First-principles data

PET-OMAD-S (machine-learned potential) gives trigonal SnK<sub>2</sub>GeSb<sub>2</sub> in P3m1, No. 156 (2 + 2 superlattice) a formation energy of -0.30 eV atom⁻¹.

PET-OMat-S+D3(BJ) (machine-learned potential) predicts that cubic CaH<sub>2</sub> in Fm-3m, No. 225 has a cell volume per atom of 12.8 Å³/atom. In the lab, CaH2 (Pnma) shows a volume of 11.98 Å³/atom (diffraction).

rSCAN predicts that CsKAl2F8 in P-4m2 (1 + 1 superlattice) has a hole eff. mass (directional harmonic avg.) of 4.641 m_e.

HSE gives a sheet of PbBi2Te4 a calculated band gap of 1.45 eV.

LDA gives a two-dimensional structure of CdF<sub>2</sub> a calculated direct band gap of 3.620 eV.

SevenNet-l3i5 (machine-learned potential) gives GaBNAs in P3m1 a VRH shear modulus G of 38.71 GPa, a VRH-averaged elastic modulus E of 101.3 GPa, a second-order elastic constant C<sub>11</sub> of 137.4 GPa, a second-order elastic constant C<sub>12</sub> of 71.35 GPa, a second-order elastic constant C<sub>13</sub> of 48.21 GPa and a second-order elastic constant C<sub>33</sub> of 188.1 GPa.

MS2 gives MoRe3 in P-6m2 (remark: doubtful: it includes the strain energy of another functional's geometry) a formation energy of 0.14 eV atom⁻¹.

PBE+D3(BJ) predicts that monoclinic SnZrS<sub>4</sub> in P2/m, No. 10 has an average distance from S to its 3 nearest neighbors of 2.580 Å.

AM05 predicts that NaAuO in Cmme has an electron band mass of 0.83 m_e.

GGA-PBEsol predicts that CsCl-type CsI in Pm-3m, No. 221 has a hole eff. mass (directional harmonic avg.) of 0.860 m_e.

GGA-PBEsol predicts that tetragonal PtNiPdFe in P4/mmm, No. 123 (1 + 1 superlattice) has a formation energy of -0.09 eV atom⁻¹.

r²SCAN predicts that triclinic TiZrSi<sub>2</sub>N<sub>4</sub>O<sub>2</sub> in P1, No. 1 (1 + 1 superlattice) has a hole eff. mass (directional harmonic avg.) of 2.078 m_e.

LDA predicts that tetragonal TaN in I4<sub>1</sub>md, No. 109 has an electron band mass of 0.45 m_e.

GGA-PBEsol predicts that orthorhombic BiCuNiMn<sub>2</sub>Sb in Pmm2, No. 25 (1 + 1 superlattice) has an average distance from Bi to its 10 nearest neighbors of 2.851 Å.

PBE+D3(BJ) predicts that a two-dimensional structure of InTe (two layers, parallel, Te over a hollow) (remark: doubtful) has a valence band maximum below the vacuum level of 4.96 eV.

GGA-PBEsol predicts that monoclinic PdAs<sub>2</sub> in C2/c, No. 15 (remark: doubtful: the k-points may have missed a band edge, or a crossing of bands) has an electron band mass of 0.20 m_e.

LDA gives a two-dimensional structure of NiPtSe<sub>2</sub> (remark: doubtful) an E<sub>vac</sub> − E<sub>F</sub> of 5.30 eV.

r²SCAN gives tetragonal InNi<sub>2</sub>Ag in P4/mmm, No. 123 a N(E) within ~0.4 eV of E<sub>F</sub> of 0.453 states/eV per atom.

SevenNet-l3i5 (machine-learned potential) predicts that Sn2SSe in P4/mmm has a cell volume per atom of 26.3 Å³/atom.

HSE predicts that a two-dimensional structure of SnS<sub>2</sub> (two layers, turned 180°, S over Sn) has a calculated band gap of 2.28 eV.

PBE0 predicts that ZrSnSe2S2 in P3m1 (4 + 4 superlattice) has a calculated band gap of 1.55 eV.

PBE+D3(BJ) gives a two-dimensional structure of GaInSeTe (two layers, turned 180°, Te over Se) a unit-cell edge length a of 4.050 Å, a nearest-neighbor distance averaged over all atoms of 2.647 Å, a geometric thickness (center to center of the outermost atoms) of 14.29 Å and a spacing d between monolayer centers in the bilayer of 9.085 Å.

LDA predicts that orthorhombic BiYO<sub>2</sub>Cl<sub>2</sub> in Pmm2, No. 25 (3 + 3 superlattice) has an average distance from Bi to its 4 nearest neighbors of 2.267 Å.

PBE+D3(BJ) predicts that a sheet of InSe has an EA of 4.37 eV.